HSE06 gives triclinic LaTmCu2W4O16 in #1 an E_form of -2.3 eV/atom.
r2SCAN gives TiNi3-type ThPd3 in #194 an E_form of -0.9 eV/atom. When it is measured, the formation enthalpy is -344.4 kJ/mol (high-temperature direct synthesis calorimetry).
r2SCANh predicts that monoclinic AgGa(SO4)2 in #12 has an E_form of -1.5 eV/atom.
r2SCAN gives tetragonal Ta8Pd40Au16C in #99 (no spin) an E_form of -0.3 eV/atom.
r2SCAN gives La2TlN in Cmcm an E_form of -1.0 eV/atom.
r2SCAN gives MAX-phase Nb2GeC an E_form of -0.6 eV/atom.
r2SCAN gives cubic Ta3Cd2N in #213 an E_form of -0.3 eV/atom.
r2SCAN predicts that antiperovskite Fe3RhN in #221 has an E_form of -0.1 eV/atom.
r2SCAN predicts that triclinic Sr16BeZn7P16 in #1 has an E_form of -1.1 eV/atom.
r2SCAN+rVV10 gives Mg5SeS4 in I4/mmm an E_form of -1.6 eV/atom.
r2SCAN gives tetragonal Sr2FeO4 in #139 an E_form of -2.5 eV/atom.
r2SCAN+rVV10 gives Y4CoTe in Pnma an E_form of -0.5 eV/atom.
r2SCAN+rVV10 gives rhombohedral NaYTe2 in #166 an E_form of -1.6 eV/atom.
r2SCAN gives hexagonal Nb4InC2As in #187 an E_form of -0.6 eV/atom.
r2SCAN gives PdRhO2 in R-3m an E_form of -0.7 eV/atom.
r2SCAN+rVV10 gives orthorhombic Pt5Cd in #65 an E_form of -0.2 eV/atom.
r2SCAN predicts that tetragonal Li3Ag7Sn2 in #139 has an E_form of -0.2 eV/atom.
r2SCAN+rVV10 predicts that tetragonal GeO in #129 has an E_form of -1.1 eV/atom. In experiments on GeO (phase not stated), the formation enthalpy is -261.9 kJ/mol, or -1.357 eV/atom (298.15 K, brown form).
r2SCAN+rVV10 gives orthorhombic CsAgHfSe3 in #63 an E_form of -1.2 eV/atom.
r2SCAN predicts that Gd2S3-type Y2O3 has an E_form of -3.8 eV/atom. Experiment gives Y2O3 (cubic, Ia-3) a formation enthalpy of -1905 kJ/mol, or -3.949 eV/atom (298 K).
optB86b-vdW predicts that galena (PbS) in Fm-3m has an E_form of -0.6 eV/atom. As measured, it has a formation enthalpy of -100 kJ/mol (298 K).
r2SCAN+D4 gives orthorhombic V2O5 in #62 an E_form of -2.5 eV/atom. In the lab, V2O5 (Pmmn) shows a formation enthalpy of -1562 kJ/mol (298 K).
r2SCAN predicts that orthorhombic AgPdO2 in #47 has an E_form of -0.4 eV/atom.
HSE06 gives NaZnAs in P4/nmm an E_form of -0.5 eV/atom.
r2SCAN+rVV10 gives NdTa2O6F in Imma an E_form of -3.4 eV/atom.
r2SCAN gives rhombohedral Sc6MoO12 in #148 an E_form of -3.5 eV/atom.
r2SCAN+rVV10 gives orthorhombic Y3SiN2 in #59 an E_form of -1.5 eV/atom.
r2SCAN predicts that tetragonal InGaN2 in #122 has an E_form of -0.3 eV/atom.
r2SCAN gives hexagonal Zr5ZnSb3 in #193 an E_form of -0.8 eV/atom.
r2SCAN predicts that hexagonal Lu3Y in #194 has an E_form of 0.0 eV/atom.
r2SCAN predicts that cubic Ta3In in #223 has an E_form of 0.1 eV/atom.
r2SCAN gives tetragonal MnPd5Si in #123 an E_form of -0.5 eV/atom.